At the PET-OMat-S (machine-learned potential) level, tetragonal Ni2NCl (P-4m2) shows a heat of formation of 0.04 eV per atom.

At the DFT-PBEsol level, tetragonal Ti2Fe4SnC (P4/mmm) (under 8 GPa pressure) shows a volumetric strain of -3.167 %.

According to DFT-r2SCAN, cubic perovskite SrCoO3 (Pm-3m) has a net spin moment of 0.53 Bohr magnetons per atom. Measurements on it find a saturation moment per atom of 0.5 μB (cubic perovskite).

At the DFT-PBEsol level, tetragonal ordered Na2S0.5Se0.5 (P4/mmm) (-2% biaxial strain parallel to (001)) (remark: doubtful) shows a hole effective mass (harmonic mean over directions) of 1.488 m_e.

At the DFT-PBE level, NbP (I41md) (remark: without LO-TO splitting) shows a maximum zone-center phonon frequency (no LO-TO splitting) of 382 cm⁻¹. Experimentally, NbP (I41md) has a highest zone-centre phonon of 391 cm⁻¹ (single crystal, Raman at room temperature).

According to DFT-PBE, orthorhombic IrPdGeSi (Pmn2_1) has an atomic volume of 15.5 Å^3/atom.

According to DFT-PBE, tetragonal Ba2PbHf3O9 (P4/mmm) (under 4 GPa pressure) has an atomic volume of 14.3 Å^3/atom.

According to DFT-r2SCAN, monoclinic Na2VFeO4 (C2) has a net spin moment of 0.86 Bohr magnetons per atom.

According to HSE06@PBE, a sheet of WTe2 (+3% uniaxial strain along a shortest lattice vector, other dimensions held) has a calculated direct band gap of 1.441 eV.

According to PW91, tetragonal Al3PAs2 (I-4m2) has an atomic volume of 22.6 Å^3/atom.

At the DFT (LDA) level, rhombohedral Sc2BiAlO6 (R3) shows a hole effective mass (harmonic mean over directions) of 1.710 m_e.

At the PET-OMat-S (machine-learned potential) level, tetragonal ordered ZnSe0.5Te0.5 (P-4m2) shows a G_VRH of 23.25 GPa, a Hill Young's modulus E_H of 59.96 GPa, an energy relative to the R3m phase of -5.49 meV/atom, a polycrystalline Poisson's ratio ν (Hill average) of 0.290, a longitudinal wave speed c_L in a polycrystal of 3.858 km s⁻¹ and a shear sound speed (polycrystalline) of 2.099 km s⁻¹.

According to DFT-PBEsol, orthorhombic TiVO4 (Cmmm) (ε_[001] = -0.5%, uniaxial) has a first-shell V bond distance (max.) of 1.936 angstrom and an average transverse strain of 0.162 %.

According to DFT-PBEsol, CsRbCl2 (P4/mmm) has a bulk modulus B of 19 GPa.

At the rev-vdW-DF2 level, monoclinic Zn5Ge3O8 (Cm) shows an electron effective mass of 0.17 m_e.

According to DFT-r2SCAN, monoclinic Sr2Mn6O13 (C2/m) has a largest on-site spin moment of 3.270 μB.

According to rigid-ion Morse (force field), Ruddlesden-Popper Sr2TiO4 (I4/mmm) (remark: without LO-TO splitting) has a maximum zone-center phonon frequency (no LO-TO splitting) of 691 cm⁻¹. Measurements on it find a highest zone-centre phonon of 578 cm⁻¹ (powder, Raman).

At the SevenNet-l3i5 (machine-learned potential) level, cubic LiAlCo4Se8 (F-43m) shows an atomic volume of 18.8 Å^3/atom.

According to DFT (LDA), orthorhombic CaMnO3 (Pnma) (remark: not the ground state) has an atomic volume of 9.9 Å^3/atom.

At the DFT-r2SCAN level, ThCr2Si2-type YIr2Si2 (under 9 GPa pressure) shows a density of states within about 0.2 eV of the Fermi energy of 0.309 states/eV per atom.

At the DFT-PBEsol level, tetragonal ordered AgGa0.5Al0.5S2 (I-4) (+0.8% biaxial strain parallel to (001)) shows a min. optical phonon freq. at Γ (imag. as negative) of 35.06 cm⁻¹.

According to MACE-MPA-0 (machine-learned potential), rhombohedral TiTaN2 (R-3m) has an elastic stiffness c44 of 157.7 GPa, a polycrystalline Poisson's ratio ν (Hill average) of 0.334, a longitudinal wave speed c_L in a polycrystal of 6.188 km s⁻¹, a shear sound speed (polycrystalline) of 3.091 km s⁻¹ and a Debye temperature derived from elastic moduli of 477.7 K.

At the PET-OMAD-S (machine-learned potential) level, rock-salt PbTe (Fm-3m) (at 0.5 GPa) shows an atomic volume of 33.0 Å^3/atom. When PbTe (Fm-3m) at ambient pressure is measured, the volume is 33.73 Å³/atom (diffraction).

At the CHGNet 0.3.0 (machine-learned potential) level, tetragonal TiMo5 (P4/mmm) (ε_[100] = -1%, uniaxial) shows an elastic strain energy of 0.713 meV/atom and a tension-positive uniaxial stress of -1.457 GPa.